Computed values

| Compound | Symmetry | observed | Functional | Volume [Å³/atom] |
|---|---|---|---|---|
| K6Mg3As4S12 | I-43d | - | hybrid DFT (HSE06) | 28 |
| orthorhombic BaGa3Sr | Cmcm | - | DFT (r2SCAN) | 30 |
| sulvanite-type Cu3Se4V | - | - | DFT (r2SCAN) | 22 |
| triclinic F7MoNO | P1 | - | r²SCAN+rVV10 | 12 |
| tetragonal ordered Cs2SnBr1.5Cl4.5 | P4mm | - | DFT (r2SCAN) | 33 |
| rhombohedral Ca2O16Zr7 | R-3 | - | DFT (r2SCAN) | 12 |
| rhombohedral Ge2Li2Pt | R-3m | - | DFT-PBEsol | 14 |
| cubic AsTe3Tl3 | P2_13 | - | r²SCAN+rVV10 | 33 |
| PbSc3Te6 | C2/m | - | DFT-PBEsol | 32 |
| tetragonal GaLuO7SbY | P4_122 | - | DFT (r2SCAN) | 12 |
| cubic Cu | Fm-3m | volume 11.81 Å³/atom (diffraction) | DFT (r2SCAN) | 11 |
| monoclinic As4Ga3GeLa2NaO2 | P2_1/m | - | hybrid DFT (HSE06) | 22 |
| YNiSb | F-43m | volume 20.96 Å³/atom (diffraction) | DFT (r2SCAN) | 21 |
| trigonal Ca2S3Y | P-3m1 | - | r²SCAN+rVV10 | 22 |
| Cs3In13As10 | R3m | - | r²SCAN+rVV10 | 30 |
| triclinic BF6P | P1 | - | r²SCAN+rVV10 | 15 |
| GeO2 | Pbcn | GeO2 (P42/mnm): volume 9.20 Å³/atom (diffraction) | hybrid DFT (HSE06) | 9 |
| cubic CaTe4Y3 | Pm-3m | - | r²SCAN+rVV10 | 29 |
| rhombohedral C2CaMnO6 | R-3 | - | r²SCAN+U | 11 |
| monoclinic BeCu2Se4Si | Pc | - | DFT (r2SCAN) | 20 |
| orthorhombic GePdSiY | Cmcm | - | r²SCAN+rVV10 | 18 |
| tetragonal ordered HfSn0.25Ge0.75Te | P-42m | - | DFT (r2SCAN) | 24 |
| monoclinic AsCsO7P2 | C2 | - | DFT (r2SCAN) | 17 |
| ScHf3C4 | Cmmm | - | DFT (r2SCAN) | 13 |
| tetragonal FeIr2Sn | I4/mmm | - | DFT (r2SCAN) | 15 |
| monoclinic LaP3Sn3 | C2/m | - | hybrid DFT (HSE06) | 27 |
| orthorhombic Au2Pd7Y3 | Cmmm | - | DFT (r2SCAN) | 18 |
| tetragonal Al2BeS4 | I-4 | - | DFT (r2SCAN) | 19 |
| tetragonal AlMn2N4P | I-4 | - | DFT (r2SCAN) | 11 |
| Cu2Ga2SeS3 | C2 | - | r²SCAN+rVV10 | 19 |
| tetragonal AgCdClS | P4/mmm | - | r²SCANh | 21 |
| rhombohedral Be4SeTe4Zn | R3m | - | hybrid DFT (HSE06) | 22 |